According to PET-MAD-S 1.6 (machine-learned potential), ordered Nb₁.₅Ta₁.₅Al [Pmm2] (remark: without LO-TO splitting) has an ω_max(Γ) of 293 cm-1.

According to PET-MAD-S 1.6 (machine-learned potential), AuPd [R-3m] (+0.8% biaxial strain in the (0001) plane) has an average volume per atom of 16.4 A^3/atom.

At the DFT (PBE) level, ceria (CeO₂) (+1.5% uniaxial strain along [111]) shows an average volume per atom of 13.6 A^3/atom. Experiment gives unstrained CeO2 (Fm-3m) a volume of 13.19 Å³/atom (295 K, diffraction).

According to PET-OMat-S+D3(BJ) (machine-learned potential), ordered In₀.₅Ga₀.₅S [P-6m2] has an average volume per atom of 23.8 A^3/atom.

According to DFT (PBEsol), SbNbO₄ [Cmmm] has a formation enthalpy of -2.05 eV/atom.

According to DFT (PBE), Ni₅Tm₂B₄ [Fmmm] (remark: 4f levels left out) has a calculated gap between occupied and unoccupied bands at the sampled k-points (may overestimate the band gap, reported as 0 below 0.1 eV) of 0.00 eV.

According to r2SCAN meta-GGA, ordered PdSi₀.₂₅Ge₀.₇₅ [P2₁/m] (at 12 GPa) has a distance from silicon to the furthest atom in its first coordination sphere of 2.789 Å and a dilatation ΔV/V of -6.843 %.

According to SevenNet-l3i5 (machine-learned potential), Sn₂Cu₃Pd₃ [Pmm2] has an average volume per atom of 15.6 A^3/atom.

At the r2SCAN meta-GGA level, sillimanite (Al2SiO5) [Pnma] (+1.6% biaxial strain in the (100) plane) shows an average volume per atom of 10.5 A^3/atom. As measured, unstrained Al2SiO5 (Pnma) has a volume of 10.38 Å³/atom (298 K, diffraction).

According to HSE06 hybrid DFT, Sn₂CuCdO₆ [R3] has a largest local spin magnetic moment μ_spin of 0.684 Bohr magnetons.

According to LAK, ReMoP₂Cl₂ [P-6m2] has an electronic DOS in a window of about ±0.2 eV centered on the Fermi energy of 0.676 states/eV per atom.

At the PBE+D3(BJ) level, TaS₂ (tantalum disulfide) [R-3m] (-1.5% biaxial strain in the (0001) plane) shows an average volume per atom of 18.3 A^3/atom. Experiment gives unstrained TaS2 (Fmm2) a volume of 35.06 Å³/atom (diffraction).

According to HSE06@PBE, ferroelectric orthorhombic hafnium oxide has a calculated direct band gap of 6.551 eV. In the lab, HfO2 (monoclinic, P21/c) shows a smallest direct gap of 5.61 eV (powder, 300 K, diffuse reflectance).

At the r2SCAN meta-GGA level, ordered PbTe₀.₅S₀.₅ [P4/mmm] shows a formation enthalpy of -0.50 eV/atom.

According to DFT (PBEsol), BiAuNiSn [P3m1] has an electronic DOS in a window of about ±0.2 eV centered on the Fermi energy of 0.512 states/eV per atom and a mean Fermi speed of 7.004 10⁵ m/s.

At the BLYP level, ZrTiCo2Bi2 [P-4m2] shows an average volume per atom of 20.2 A^3/atom.